DFT results

crystal; space group; system; functional; remark; result; expt.
BiMgS2Br(100); C2/m; 6.3 Å slab; PET-OMat-S (machine-learned potential); -; surface energy 0.36 J/m²; -
tetragonal AlPt3; P4/mbm; Cr_Pt defect (site 1 of 3), 1 out of 24; r2SCAN; -; substitution energy 0.11 eV; -
SnCdPAs; I212121; Sb_As defect, 1 out of 8; vdW-DF2; -; calculated gap between filled and empty levels 0.042 eV; -
Al2Ga3NP4; -; film, in (010) orientation,, ca. 8 Å thick, in the ordered crystal's own setting, outermost P sites occupied by As; HSE06; -; electron affinity 3.74 eV; -
MoTi7C4; R3m; Va_Ti^0 defect (site 2 of 3), 24-site supercell; r2SCAN-L; -; density of states within about 0.4 eV of the Fermi level 0.592 states/eV per atom; -
LaSrPSe; R3m; Se_P^0 defect, 28-site supercell; HSE06; -; "calculated widest gap near the Fermi level 1.565 eV; calculated gap between filled and empty levels 0.000 eV"; -
SrRuSb2; P4/nmm; (100) surface, 8.7 Å film; r2SCAN; -; "mean distance to the nearest neighbour 2.829 Å; distance between the film's outermost nuclei 7.015 Å; shortest distance between two atoms 2.544 Å"; -
TiCsTe2; C2/c; -; SCAN+rVV10; -; calculated band gap 0.86 eV; -
Ti2Hf3N5(001); I4/mmm; 11.0 Å slab; mBEEF; -; density of states within about 0.2 eV of the Fermi level 0.434 states/eV per atom; -
AlIn6As5Sb2; P1; -; r2SCAN; -; "lattice constant a 4.364 Å; lattice constant b 7.570 Å; lattice constant c 13.06 Å"; -
dolomite-type CaB2SnO6; -; H_i^0 defect, 40-site supercell; HSE06; doubtful: the result may have an error that comes from the set-up or the analysis; largest spin moment on one atom 0.141 μB; -
Zn2CdMg3O6; Pmm2; Cu_Zn defect (site 1 of 2), 1 out of 8; MACE-MPA-0 (machine-learned potential); -; substitution energy 2.22 eV; -
ZrCa2O4; Pbam; -; WC; -; calculated band gap 3.80 eV; -
CuLaMg(10-10); P-62m; 6.6 Å slab; LDA; -; work function 3.08 eV; -
Ni4Rh5; I4/mmm; -; r2SCAN; doubtful; volume 12.6 Å³ per atom; -
Ru6Nb2TaTi3; P-3m1; -; PBEsol; -; "elastic constant C33 365.4 GPa; elastic constant C44 66.18 GPa; Poisson's ratio (Hill average) 0.364; longitudinal speed of sound in a polycrystal 5.761 km/s; transverse speed of sound in a polycrystal 2.663 km/s; elastic Debye temperature 363.5 K"; -
ZnCu8Mg3; Cm; Pt_Cu defect (site 3 of 4), 1 out of 24; r2SCAN; -; substitution energy -1.20 eV; -
Bi2Se3O10; C2/c; -; HSE06; -; "lattice constant a 16.17 Å; lattice constant b 7.739 Å; lattice constant c 8.102 Å; β of the conventional cell 112.7 °"; b = 7.438 Å (single crystal, 173 K, single-crystal X-ray diffraction, on the paper's own axes)
Zn3Mg6Sr2; P31m; Va_Sr^0 defect, 33-atom supercell, referenced to the pure elements; PET-MAD-S 1.6 (machine-learned potential); -; formation energy 2.67 eV; -
Hf5ScC6(010); C2/m; 4.9 Å slab; HSE12s; doubtful: it includes the strain energy of another functional's geometry; surface energy 4.12 J/m²; -
AlFeLa2O6; I4/m; Va_La^0 defect, 40-site supercell; SOGGA11-X; "not the ground state; doubtful"; "calculated widest gap near the Fermi level 1.611 eV; calculated gap between filled and empty levels 0.000 eV"; -
Rb2KAg3Sb2; R-3m; Na substituting for K, 1 in 4; rSCAN; doubtful: it includes the strain energy of another functional's geometry; substitution energy 0.69 eV; -
RbWCl6; R-3m; -; PET-MAD-S 1.6 (machine-learned potential); -; lowest optical phonon at the zone centre (negative if imaginary) -34.35 cm⁻¹; -
Nb2FePtSn2; I-42d; -; PBEsol; doubtful; mean electron effective mass 0.26 electron masses; -
CrLaF6(001); Fm-3m; 12.6 Å slab; PBEsol+U; -; surface energy 0.58 J/m²; -
SnLa(001); Cmcm; 6.6 Å slab; PBEsol; -; surface energy 0.95 J/m²; -
Zn3Cd2Se5; Cm; Cu_Zn defect (site 1 of 2), 1 out of 9; r2SCAN; -; "lattice constant a 7.137 Å; lattice constant b 20.78 Å; lattice constant c 4.102 Å; mean distance from the doped site to its 4 nearest neighbours 2.427 Å; change in volume per atom -0.768 %"; -
Hf2FePdCu2Al2; Pmm2; Ni substituting for Pd, 1 in 4; MACE-MPA-0 (machine-learned potential); -; substitution energy 0.43 eV; -
CuIrS2; P2/m; (100) surface, 5.9 Å film; r2SCAN; -; ionization potential 4.30 eV; -
HfYSb(100); P4/nmm; 8.5 Å slab; r2SCAN; -; "mean distance to the nearest neighbour 3.050 Å; distance between the film's outermost nuclei 6.666 Å; shortest distance between two atoms 2.999 Å"; -
VRh3; Pm-3m; (311) surface, 5.7 Å film; PBEsol; -; density of states within about 0.2 eV of the Fermi level 1.142 states/eV per atom; -
AlB2-type scandium diboride; -; Pb_Sc defect, 6.25% Pb doping; LDA; -; density of states within about 0.4 eV of the Fermi level 0.291 states/eV per atom; -